First-principles data

When HfPdAgSi2 (#119) is calculated with PBEsol, the B0 is 163 GPa.

We ran PBEsol on CdZnSSe (#8) (remark: without LO-TO splitting) and found that its highest-frequency Γ mode without LO–TO splitting is 287 cm^-1.

When Zn5Sn3Se8 (#166) is calculated with PET-OMat-S (machine-learned potential), the heat of formation is -0.39 eV per atom.

We ran r2SCAN on Cd3PbSeTe3 (#160) and found that its atomic volume is 36.1 A^3/atom.

When SrMg4Ge3 (#123) is calculated with PET-OMAD-S (machine-learned potential), the B0 is 47 GPa.

We ran r2SCAN on ZnSiO3 (#161) and found that its hole effective mass mh* harmonically averaged over directions is 1.984 m_e.

We ran PBEsol+DMFT on NiSc2S4 (#12) (remark: not the ground state) and found that its maximum long-time d-shell magnetic moment in the paramagnetic phase is 1.817 μ_B and its maximum equal-time d-shell moment is 1.875 μ_B.

We ran vdW-DF2 on Na2PbOTe (P4/mmm) and found that its hole effective mass mh* harmonically averaged over directions is 0.140 m_e, its Hill-averaged shear modulus GH is 22.57 GPa, its Hill-averaged Young's modulus is 56.80 GPa, its elastic tensor component C11 is 63.18 GPa and its elastic tensor component C12 is 29.63 GPa.

We ran PET-MAD-S 1.6 (machine-learned potential) on In2BAlSb4 (#6) and found that its elastic Debye temperature θD is 243.0 K.

When rock-salt SrO (#225) (-0.8% [111] uniaxial strain) is calculated with r2SCAN, the atomic volume is 17.1 A^3/atom. In experiments on unstrained SrO (Fm-3m), the volume is 17.19 Å³/atom (298 K, diffraction).

We ran r2SCAN on ZrFe5O3 (#157) (in the unit cell of ZrTi5O3) and found that its calculated bandgap is 0.00 eV.

When In2Ga2AlSb5 (#44) is calculated with r2SCAN (remark: without LO-TO splitting), the highest-frequency Γ mode without LO–TO splitting is 305 cm^-1.

When rhombohedral BaTiO3 ((11-20)-plane biaxial strain: +1.6%) is calculated with r2SCAN (remark: without LO-TO splitting), the highest-frequency Γ mode without LO–TO splitting is 561 cm^-1. Experiment gives unstrained BaTiO3 (R3m) a highest zone-centre phonon of 522 cm⁻¹ (single crystal, Raman scattering).

We ran PBEsol+SOC on Zr (Fm-3m) and found that its calculated bandgap is 0.00 eV. In experiments on Zr (P63/mmc), the band gap is 0 eV (a metal, no gap).

When Bi4O7 (#2) is calculated with DD-r²SCANH, the calculated bandgap is 2.57 eV. As measured, it has a band gap of 1.82 eV (powder, UV-vis diffuse reflectance).

We ran PBEsol on TiPtAg (#129) and found that its density of states within about 0.2 eV of the Fermi energy is 0.437 states/eV per atom, its Hill-averaged shear modulus GH is 52.02 GPa, its Hill-averaged Young's modulus is 141.3 GPa, its elastic tensor component C11 is 202.3 GPa, its elastic tensor component C12 is 183.2 GPa and its elastic tensor component C13 is 115.5 GPa.

When Na2SrPbCl6 (R3) is calculated with HSE06, the calculated bandgap is 5.38 eV.

When Ti2BiAs3 (Fmm2) is calculated with PBEsol, the atomic volume is 18.2 A^3/atom.

When TaCo (#221) is calculated with PBEsol (remark: not the ground state), the density of states within about 0.2 eV of the Fermi energy is 1.111 states/eV per atom, the average Fermi velocity is 2.642 10⁵ m/s, the near-EF spin polarization is -5.53 % and the largest local magnetic moment (spin contribution) is 1.389 μ_B.

When Au3Ag2Sn (#155) (in the unit cell of Au3In2Sn) is calculated with optB86b-vdW, the density of states within about 0.2 eV of the Fermi energy is 0.362 states/eV per atom.

We ran HSE06 on PtAu5 (#65) and found that its calculated bandgap is 0.00 eV.

We ran rev-vdW-DF2 on TlHSe (#6) and found that its average Tl-site bond length (14 nearest neighbors) is 3.474 angstrom.

We ran PBEsol on Ga2Se5 (I4/m) and found that its wavenumber of the lowest-lying optical phonon at the Brillouin zone centre (negative if imaginary) is 75.11 cm^-1, its lattice thermal conductivity at 300 K, averaged over x, y and z is 4.104 W/m·K, its phonon thermal conductivity κph in the plane normal to c at 300 K is 3.385 W/m·K, its c-axis lattice thermal conductivity at 300 K is 5.542 W/m·K and its mean κ_lat of the monoisotopic crystal at T = 300 K is 4.183 W/m·K.

We ran vdW-DF3-opt2 on Ca2MgTe3 (#164) (remark: without LO-TO splitting) and found that its highest-frequency Γ mode without LO–TO splitting is 242 cm^-1.

When Ti6Al2O (#164) is calculated with LDA, the heat of formation is -0.97 eV per atom.

When AgAlSnSe4 (#82) is calculated with DD-RSH-CAM, the calculated direct band gap is 2.448 eV.

We ran PBEsol on V5Mo2 (I4/mmm) and found that its density of states within about 0.2 eV of the Fermi energy is 1.210 states/eV per atom, its Hill-averaged shear modulus GH is 54.28 GPa, its Hill-averaged Young's modulus is 150.5 GPa, its elastic tensor component C11 is 359.6 GPa, its elastic tensor component C12 is 139.0 GPa and its elastic tensor component C13 is 163.6 GPa.

We ran PET-MAD-S 1.6 (machine-learned potential) on Ga2S2Se (#109) and found that its lattice thermal conductivity at 300 K, averaged over x, y and z is 4.586 W/m·K, its phonon thermal conductivity κph in the plane normal to c at 300 K is 4.526 W/m·K, its c-axis lattice thermal conductivity at 300 K is 4.706 W/m·K and its mean κ_lat of the monoisotopic crystal at T = 300 K is 4.663 W/m·K.

When V2Al (#139) is calculated with PET-MAD-S 1.6 (machine-learned potential), the elastic tensor component C44 is 84.25 GPa, the Poisson's ratio (Voigt–Reuss–Hill average) is 0.294, the longitudinal sound velocity vl (polycrystalline) is 6.836 km s⁻¹, the polycrystalline transverse sound velocity is 3.691 km s⁻¹ and the elastic Debye temperature θD is 508.1 K.

We ran PET-OMAD-S (machine-learned potential) on Pb4SSe2Te (R3m) and found that its wavenumber of the lowest-lying optical phonon at the Brillouin zone centre (negative if imaginary) is 35.19 cm^-1.

We ran HSE06 on Mg3ZnS4 (#215) and found that its calculated bandgap is 4.10 eV.

We ran rev-vdW-DF2 on 1T-PdSe2 and found that its atomic volume is 20.5 A^3/atom. Experimentally, PdSe2 (Pbca) has a volume of 21.20 Å³/atom (diffraction).